Calculated properties

In experiments on unstrained SiP (Cmc21), the band gap is 1.71 eV. With rev-vdW-DF2, we obtain for SiP (P-3m1, #164) (+1% biaxial strain in the (0001) plane) (remark: doubtful: the gap is so narrow that the bands may be crossed or inverted) a calculated smallest direct gap of 1.598 eV.

Calculations on Cs2SiH6 (Fm-3m, #225) with AM05 yield a calculated smallest direct gap of 2.789 eV.